DFT results

crystal	symmetry	case	theory	remark	result	measured
In5Sb3As2	I-4m2	-	DFT (PBE)	-	heat of formation -0.15 eV per atom	-
Sc3CoBC3	Cm	-	DFT-LDA	-	mean density of states in a window of roughly ±0.2 eV centred on EF 0.462 states/eV per atom	-
Ge₆SSe₂Te₃	C2	-	DFT (PBE)	-	heat of formation -0.13 eV per atom	-
ordered Sn₀.₅Ge₀.₂₅Si₀.₂₅O₂	I4̄	-0.8% biaxial strain in the (110) plane	HSE06@PBE	-	calculated minimum direct energy gap 3.465 eV	-
ordered Mo₀.₅W₀.₅S₂	P6̄m2	-1% biaxial strain in the (0001) plane	PBE+D3(BJ)	-	energy relative to the unstrained structure 3.233 meV atom⁻¹; mean in-plane stress (negative in compression) -3.032 GPa	-
ordered CdS₀.₂₅Se₀.₂₅Te₀.₅	P3m1	-	HSE06 hybrid DFT	-	calculated band-gap energy 0.73 eV	-
In6N5P	Cm	-	MACE-MPA-0 (machine-learned potential)	-	volume 17.5 Å³/atom	-
cubic pyrochlore lead pyrotantalate	-	-	DFT (PBE)	-	volume 14.4 Å³/atom	-
Li8NbO6	R-3	-	PET-OMat-S (machine-learned potential)	-	bulk modulus 99 GPa	-
Ca₃Fe₂Ge₄O₁₄	P321	-	PBE+U	-	maximum local spin moment 4.170 μB	-
ordered Mg₀.₇₅Zn₀.₂₅O	P4/mmm	-	DFT (PBE)	-	heat of formation -2.34 eV per atom	-
GeSn₂C₂	Imm2	at 1.5 GPa	r²SCAN+rVV10	doubtful: the average over energy may be far from the value at the Fermi level itself, and can even change the other way	mean density of states in a window of roughly ±0.2 eV centred on EF 0.286 states/eV per atom	-
ordered TaAs₁.₅P₀.₅	Cm	-2% uniaxial strain along [001]	PET-OMat-S (machine-learned potential)	-	energy relative to the unstrained structure 3.923 meV atom⁻¹; axial stress under uniaxial loading (tensile positive) -3.551 GPa	-
Hf₅Ge₃	P6₃/mcm	-1% biaxial strain in the (10-10) plane	r2SCAN meta-GGA	-	mean density of states in a window of roughly ±0.4 eV centred on EF 0.439 states/eV per atom; energy relative to the unstrained structure 3.561 meV atom⁻¹; mean in-plane stress (negative in compression) -2.959 GPa	-
HfSiO4	I41/amd	+1.12% shear strain between [100] and [001]	optB88-vdW	-	energy relative to the unstrained structure 0.488 meV atom⁻¹; shear stress 1.281 GPa	-
ordered Hf₀.₂₅Ti₀.₂₅Zr₀.₅O₂	I4̄2m	+2.25% biaxial strain in the (001) plane, other dimensions held	revTPSS	-	calculated minimum direct energy gap 3.559 eV	-
ordered W₀.₇₅Mo₀.₂₅S₂	Pmm2	+1.6% biaxial strain in the (010) plane, other dimensions held	rev-vdW-DF2	-	reciprocal of the direction-averaged inverse hole effective mass 0.605 m_0	-
ScGaO₃	R3c	-	DFT (PBEsol)	-	density 5.108 g/cm3; average nearest-neighbor distance 1.959 Å; a 5.164 Å; c 13.74 Å; mean bond length between the Sc site and its 6 nearest neighbours 2.109 Å	-
silicon	C2/m	+1.2% uniaxial strain along [100]	PET-MAD-S 1.6 (machine-learned potential)	without LO-TO splitting	highest optical phonon frequency at Γ 532 cm^-1	unstrained Si (diamond cubic, Fd-3m): highest zone-centre phonon = 520 cm⁻¹ (single crystal, micro-Raman)
Ga₂AlP₂As	P3m1	-	DFT (PBE)	-	heat of formation -0.46 eV per atom	-
Ga₃AsP₂O₁₂	C2	+1.6% biaxial strain in the (001) plane, other dimensions held	CHGNet 0.3.0 (machine-learned potential)	-	energy relative to the unstrained structure 0.843 meV atom⁻¹; mean in-plane stress (negative in compression) 0.562 GPa	-
BaSrSb	Imm2	-	DFT (PBE)	-	heat of formation -0.84 eV per atom	-
ScB₂N₃	P6̄m2	-	rev-vdW-DF2	-	density 2.834 g/cm3; average nearest-neighbor distance 1.730 Å; a 2.995 Å; c 16.38 Å; mean bond length between the Sc site and its 3 nearest neighbours 1.729 Å	-
zirconium germanate	Pmn2₁	+1.5% biaxial strain in the (100) plane	DFT (PBE)	-	electron effective mass m* 0.37 m_0	-